Simulation summary

Within PBE, a slab model of the (110) surface of NaBi (~7 Å slab cut parallel to the {100} planes of the cubic parent structure) is found to have a DOS near EF (about ±0.2 eV) of 0.918 states/eV per atom.

Th2Zn17-type Th2Co17 was studied in r²SCAN, where its DOS near EF (about ±0.4 eV) equals 0.999 states/eV per atom, its spin polarization near EF equals -68.26 % and its highest spin moment of any atom equals 1.904 μB.

A neutral interstitial H atom (H_i) in 1T-HfS2 (biaxially strained by +3% in the (0001) plane, cell of 27 atoms) was studied in PBE+D3(BJ) (remark: doubtful), where its total spin magnetic moment of the cell equals 0.966 μB.

Within LDA, a sheet of Sb2Se3 (Pnma) (1 layer) is found to have a directionally averaged hole effective mass (harmonic mean) of 0.559 m_e.

Sr2TiSnO6 (P4mm) was studied in r2SCAN0, where its calculated energy band gap equals 5.96 eV.

Within PBE, a neutral missing C atom (v_C) in Si2CGe (P3m1) (36-atom cell, μi = μi(pure element)) (remark: doubtful) is found to have a ΔEf of -2.24 eV.

AlGaP2 (P-4m2) was studied in PBE, where its density ρ equals 3.153 g/cm^3, its mean nearest-neighbour distance equals 2.383 Å, its mean interatomic distance between aluminum and its 4 nearest neighbouring atoms equals 2.381 Å and its mean interatomic distance between gallium and its 4 nearest neighbouring atoms equals 2.389 Å.

Within PBEsol, the (10-10) surface of CoNi2Si6 (P-3m1) (13.0 Å film) is found to have a surface energy σ of 1.82 J/m².

Within LDA, a free-standing 2D crystal of ZrMoS4 (Pmmn) (1L nanosheet) is found to have an energy of cleavage of 0.38 J/m².

Within PBEsol, a neutral Zr-on-Ti antisite (Zr_Ti) in Pb3ZrTi2O9 (Cmm2) (30-atom simulation cell) is found to have an average outward breathing displacement of the defect's nearest neighbours of 0.106 Å and a largest atomic shift in the host crystal of 0.157 Å.

Within SevenNet-l3i5 (machine-learned potential), CuInTe2 (I-42d) is found to have a volume per atom of 31.2 A^3/atom. Experimentally, CuInTe2 (I-42d) has a volume of 29.33 Å³/atom (diffraction).

AuAlS3 (010) (Cc) (16.9 Å slab) was studied in PBE, where its ionization potential equals 6.08 eV.